Calculated properties

| Crystal | Space group | System | Functional | Remark | Result | observed |
|---|---|---|---|---|---|---|
| CdCs₂GeO₄ | I4̄, no. 82 | - | PBEsol | doubtful | orientationally averaged effective hole mass (harmonic average) 2.731 m_0 | - |
| Zn₅CdSe₄S₂ | P31m, no. 157 | - | SevenNet-l3i5 (machine-learned potential) | - | cell volume per atom 23.5 Å^3/atom | - |
| potassium sodium ruthenium oxide KNaRu₂O₆ | C2/c, no. 15 | - | PBEsol+DMFT | not the ground state | largest persistent d-electron local moment in the paramagnet 0.710 μB; largest instantaneous d-shell moment m_inst 1.570 μB | - |
| nickel boride NiB | I4₁/amd, no. 141 | - | TM | - | calculated band gap Eg 0.00 eV | NiB (Cmcm): band gap 0 eV (metallic, no gap) |
| HgZn6S5Se2 | Cm | As substituting for S (site 1 of 5), 1 in 15 | HSE06 | - | calculated largest energy gap near the Fermi level 1.112 eV; calculated E_gap (HOMO-LUMO) 0.000 eV | - |
| hafnium sulfide HfS₃ | P2₁/m, no. 11 | Zn_Hf, site fraction 1/12 | rVV10 | - | calculated largest energy gap near the Fermi level 0.754 eV; calculated E_gap (HOMO-LUMO) 0.134 eV | undoped HfS3 (P21/m): band gap 1.95 eV |
| intermetallic HfPd₆Zn₅ | Cmmm, no. 65 | - | r2SCAN+SOC | doubtful: it includes the strain energy of another functional's geometry | E_f -0.62 eV/atom | - |
| strontium gold copper germanide SrAuCuGe₂ | I4̄m2, no. 119 | (100) surface, 6.5 Å thick layer | r2SCAN+SOC | - | surface energy σ 0.97 J m-2 | - |